- face-centered cubic gold, -1.5% uniaxial strain along [001]: HSE06 theoretical energy gap 0.0 eV [measured: unstrained Au (Fm-3m): band gap 0 eV (a metal, no gap)]
- AgCuScAlS4 (I-4): SOGGA11 m$_{e}$* 1.21 m_e